SrCuBiSe3 (P21/m) by GGA-PBEsol (remark: doubtful) → static dielectric constant 27.7
KInO2 (P-3m1, no. 164) by GGA-PBEsol → static dielectric constant 11.1
CsKAuP (P21/m, no. 11), at 2 GPa by r²SCAN+D4 (remark: doubtful) → static dielectric constant 10.8
NaAcPb2Se4 (I4/mmm) by GGA-PBEsol (remark: doubtful) → static dielectric constant 76.1
LaAgOSe (P4/nmm, no. 129) by r²SCAN+D3(BJ)-ATM → static dielectric constant 20.6
LaLuCu2O2Se2 (P4mm, no. 99), +2% biaxial strain in the (100) plane, other dimensions held by GGA-PBEsol (remark: doubtful) → static dielectric constant 25.9
Cs2K2ZnBi2 (R-3m, no. 166) by GGA-PBEsol (remark: doubtful) → static dielectric constant 9.6
Al7P2As2Sb3 (I-4m2, no. 119) by GGA-PBEsol (remark: doubtful) → static dielectric constant 12.4
In2GaAuO6 (P-1, no. 2) by GGA-PBEsol → static dielectric constant 16.2
Cu4Zn2Si2Se5S3 (P1) by r²SCAN (remark: doubtful) → static dielectric constant 9.6
Cs3WO3F3 (R3, no. 146) by r²SCAN → static dielectric constant 8.4
Rb2HfCl6 (P-3m1), on the lattice of Rb2TiCl6 by GGA-PBEsol → static dielectric constant 8.2
BaO4IBr (Aea2, no. 41) by GGA-PBEsol → static dielectric constant 8.0
Cs3LaLu2S6 (Cm, no. 8) by GGA-PBEsol → static dielectric constant 13.1
BaSrSnTe3 (C2/m, no. 12) by GGA-PBEsol → static dielectric constant 23.9
NaBiTe2 (R-3m, no. 166) by r²SCAN → static dielectric constant 45.6
SrBiS2Cl (C2/m, no. 12), on the lattice of CaBiS2Cl by GGA-PBEsol → static dielectric constant 19.3
Li2MgZnN2 (R3m), +3% shear strain between [11-20] and [1-100] by GGA-PBEsol → static dielectric constant 13.0
Li3ClI2 (Imm2, no. 44) by r²SCAN → static dielectric constant 5.0
BiSbGeO5 (Cm, no. 8) by GGA-PBEsol → static dielectric constant 36.4
Mg2BN2Cl (C2/c, no. 15) by r²SCAN → static dielectric constant 7.7
zinc-blende aluminum monophosphide, +3% shear strain between [110] and [001] by GGA-PBEsol → static dielectric constant 10.6; vs expt.: unstrained AlP (F-43m): static permittivity = 9.8 (compilation)
Ba2BiSbO6 (R-3), -1% biaxial strain in the (0001) plane by GGA-PBEsol → static dielectric constant 32.4
digallium pentatelluride (Ga2Te5) (I4/m, no. 87), +2.4% uniaxial strain along [001] by GGA-PBEsol (remark: doubtful) → static dielectric constant 25.4